Computed values

## ordered Na$_{0.5}$Li$_{0.5}$Se (#156)
DFT-PBEsol results
average volume per atom: 22.0 A^3/atom

## intermetallic La$_{2}$Co$_{3}$ (#64), ε_[001] = +1.6%, uniaxial
DFT-PBEsol results
average volume per atom: 18.1 A^3/atom
expt.: unstrained La2Co3 (Cmce): volume 19.59 Å³/atom (diffraction)

## Hf$_{5}$TiN$_{6}$ (hafnium titanium nitride) (#123)
MACE-MPA-0 (machine-learned potential) results
average volume per atom: 11.4 A^3/atom

## BaSrTi$_{2}$O$_{6}$ (BST 50/50) (#123), at 1.5 GPa
SevenNet-l3i5 (machine-learned potential) results
average volume per atom: 12.6 A^3/atom

## Sr2PbZrO6 (Fm-3m)
DFT-PBEsol results
average volume per atom: 14.5 A^3/atom

## ScCu$_{4}$In$_{3}$O$_{8}$ (scandium copper indium oxide) (#12), (001) plane strained biaxially by +1.6%
DFT-PBE results
average volume per atom: 14.1 A^3/atom

## orthorhombic perovskite rubidium niobate, ε_[001] = -2.4%, uniaxial
rev-vdW-DF2 results
average volume per atom: 13.7 A^3/atom
expt.: unstrained RbNbO3 (Amm2): volume 13.63 Å³/atom (300 K, diffraction)

## LiVSe$_{2}$ (lithium vanadium selenide) (#166), at 6 GPa
DFT-PBEsol results
average volume per atom: 16.4 A^3/atom

## AlAsInSb (#25), ε_[001] = +1.2%, uniaxial
DFT-PBEsol results
average volume per atom: 28.6 A^3/atom

## SnZnO2 (P4/nmm)
rev-vdW-DF2 results
average volume per atom: 15.1 A^3/atom

## MgSn$_{2}$ZnO$_{4}$ (magnesium tin zinc oxide) (#6)
MACE-MPA-0 (machine-learned potential) results
average volume per atom: 15.6 A^3/atom

## Ti2ZrMoC4 (C2/m)
PET-OMat-S (machine-learned potential) results
average volume per atom: 10.9 A^3/atom

## WTiSi$_{2}$ (tungsten titanium silicide) (#25), (001) plane strained biaxially by -1%
DFT-PBEsol results
average volume per atom: 14.3 A^3/atom

## SnBr$_{4}$ (stannic bromide) (#215)
r2SCAN+D3(BJ) results
average volume per atom: 36.5 A^3/atom
expt.: SnBr4 (P21/c): volume 38.96 Å³/atom (diffraction)

## intermetallic MnCuAl$_{2}$ (#123)
DFT (LDA) results
average volume per atom: 12.3 A^3/atom

## intermetallic CoCu$_{2}$ (#225)
DFT-PBE results
average volume per atom: 14.1 A^3/atom

## intermetallic CoAg (#187), ε_[11-20] = -2%, uniaxial
MACE-MPA-0 (machine-learned potential) results
average volume per atom: 14.6 A^3/atom

## CaMn$_{2}$Sb$_{2}$ (calcium manganese antimonide) (#164), at 6 GPa
DFT-PBE results
average volume per atom: 23.0 A^3/atom

## ordered PbS$_{0.5}$Se$_{0.5}$ (#166)
LAK results
average volume per atom: 29.7 A^3/atom

## AgOSY (#119), at 4 GPa
DFT-PBE results
average volume per atom: 17.5 A^3/atom

## Cs$_{4}$AlNbBr$_{12}$ (cesium aluminum niobium bromide) (#166)
optB88-vdW results
average volume per atom: 34.3 A^3/atom

## SrPbHf$_{2}$O$_{6}$ (strontium lead hafnium oxide) (#123)
SevenNet-0 (machine-learned potential) results
average volume per atom: 14.3 A^3/atom

## HfMo$_{2}$N$_{3}$ (hafnium molybdenum nitride) (#187), (10-10) plane strained biaxially by +3%
PET-OMat-S (machine-learned potential) results
average volume per atom: 11.1 A^3/atom

## V$_{3}$Re$_{2}$C (vanadium rhenium carbide) (#213)
DFT-PBE results
average volume per atom: 12.8 A^3/atom